DFT results

With RPBE, we obtain for tetragonal URu2Si2 (space group I4/mmm) a cell parameter a of 4.176 Å and a c-axis lattice parameter of 9.626 Å. As measured, it has a = 4.196, c = 9.745 Å (diffraction).
Calculations on orthorhombic BaSn2S5 (space group Pccn) with rev-vdW-DF2 yield a cell parameter a of 6.713 Å, a lattice parameter b of 10.720 Å and a c-axis lattice parameter of 11.281 Å. Experimentally, it has a = 6.674, b = 10.607, c = 11.394 Å (293 K, diffraction, on the paper's own axes).